{"formula": "LiAg", "sg": "R-3m", "xc": "PET-OMAD-S (machine-learned potential)", "Poisson's ratio νH in the Hill approximation": 0.363, "polycrystalline longitudinal elastic wave velocity vl [km s⁻¹]": 3.254, "transverse wave speed cT in a polycrystalline solid [km s⁻¹]": 1.510, "elastic Debye temperature θD [K]": 205.3}
{"formula": "cassiterite (stannic oxide)", "xc": "AM05+SOC", "average volume per atom [Å^3/atom]": 12.2, "experiment": "volume 11.91 Å³/atom (diffraction)"}